Calculated properties

When beta-NaBH<sub>4</sub> in P4<sub>2</sub>/nmc is calculated with r2SCAN meta-GGA, the atomic volume is 8.9 A^3/atom. We ran r2SCAN meta-GGA on ZrCuTlSe<sub>3</sub> in Cmcm and found that its atomic volume is 24.1 A^3/atom. When Th<sub>3</sub>O<sub>2</sub>N<sub>2</sub>F<sub>2</sub> in P-3m1 is calculated with vdW-DF3-opt2, the atomic volume is 15.6 A^3/atom. When NiScY in P-62m is calculated with BEEF-vdW, the atomic volume is 21.5 A^3/atom. When SrBaNa<sub>2</sub>As<sub>2</sub> in P4/nmm is calculated with r2SCAN+rVV10, the atomic volume is 28.4 A^3/atom. When SrMg2Bi2 in P-3m1 is calculated with r2SCAN+rVV10, the atomic volume is 31.6 A^3/atom. We ran r2SCAN+rVV10 on Pt<sub>4</sub>IrTh<sub>4</sub>Ba in Cmcm and found that its atomic volume is 25.0 A^3/atom. When Ni<sub>2</sub>ScEr<sub>2</sub> in P4/mbm is calculated with r2SCAN meta-GGA, the atomic volume is 19.9 A^3/atom. When Na<sub>3</sub>AsOS<sub>3</sub> in R3m is calculated with r2SCAN meta-GGA, the atomic volume is 20.1 A^3/atom. When Pt<sub>8</sub>Y<sub>5</sub>Sr<sub>3</sub> in Pm-3m is calculated with r2SCAN meta-GGA, the atomic volume is 22.1 A^3/atom. When In<sub>3</sub>Pd<sub>4</sub>K<sub>2</sub> in P-3m1 is calculated with r2SCAN+rVV10, the atomic volume is 26.9 A^3/atom. We ran r2SCAN+rVV10 on Au<sub>2</sub>AgCsS<sub>2</sub> in C2/m and found that its atomic volume is 27.9 A^3/atom. When Li2Zn3S4 in P-4m2 is calculated with r2SCAN meta-GGA, the atomic volume is 18.1 A^3/atom. We ran r2SCAN meta-GGA on MgLiH<sub>3</sub> in R32 and found that its atomic volume is 9.5 A^3/atom. We ran r2SCAN meta-GGA on Gd<sub>2</sub>O<sub>2</sub>Se<sub>3</sub> in Fmm2 and found that its atomic volume is 21.1 A^3/atom. We ran r2SCAN meta-GGA on CaCl2-type PtO<sub>2</sub> and found that its atomic volume is 10.7 A^3/atom. We ran r2SCAN meta-GGA on OsZrGe in Pnma and found that its atomic volume is 16.9 A^3/atom. When InPd<sub>2</sub>Ac in Pnma is calculated with r2SCAN meta-GGA, the atomic volume is 23.4 A^3/atom. We ran DFT (PBEsol) on PdHfMgLi in P4/nmm and found that its atomic volume is 18.5 A^3/atom. We ran r2SCAN+rVV10 on AcNiGe in P4/nmm and found that its atomic volume is 22.3 A^3/atom. We ran r2SCAN meta-GGA on Ru<sub>2</sub>B<sub>4</sub>H in P-6m2 (no spin) and found that its atomic volume is 8.1 A^3/atom. We ran r2SCAN meta-GGA on Bi<sub>2</sub>Ga<sub>4</sub>NiPa<sub>2</sub> in I4/mmm and found that its atomic volume is 22.4 A^3/atom. We ran r2SCAN meta-GGA on SnZrHf in I4/mmm and found that its atomic volume is 22.6 A^3/atom. As measured, TiNa2GeO5 (P4/nmm) has a volume of 12.71 Å³/atom (diffraction). We ran r2SCAN meta-GGA on natisite-type TiNa<sub>2</sub>GeO<sub>5</sub> and found that its atomic volume is 12.6 A^3/atom. When ZnCl2 (P21/c) is measured, the volume is 25.33 Å³/atom (diffraction). We ran r2SCAN+rVV10 on ZnCl<sub>2</sub> in P-3m1 and found that its atomic volume is 20.9 A^3/atom. We ran r2SCAN meta-GGA on Rh<sub>2</sub>MgGe in I4/mmm and found that its atomic volume is 13.9 A^3/atom. When PbCu2GeS4 in P3121 is calculated with r2SCAN+rVV10, the atomic volume is 20.3 A^3/atom. When ScCaBa<sub>2</sub>Si<sub>2</sub> in P-4m2 is calculated with DFT (PBE), the atomic volume is 31.4 A^3/atom. Measurements on TiNI (Pmmn) find a volume of 20.68 Å³/atom (diffraction). When alpha-TiNI in Pmmn is calculated with r2SCAN+D4, the atomic volume is 21.1 A^3/atom. We ran r2SCAN+rVV10 on Ti2OsAu2 in I4/mmm and found that its atomic volume is 15.7 A^3/atom. When LuNaO<sub>2</sub> in P6<sub>3</sub>/mmc is calculated with r2SCAN meta-GGA, the atomic volume is 13.2 A^3/atom. We ran r2SCAN meta-GGA on BaNbS3 in P63/mmc and found that its atomic volume is 23.7 A^3/atom.